How well do first-principles methods describe Mn3PtN antiperovskite?

Volume: calculated: DFT (r2SCAN) 12.7 Å³/atom; DFT-PBE 11.97 Å³/atom | experiment: 12.53 Å³/atom (diffraction)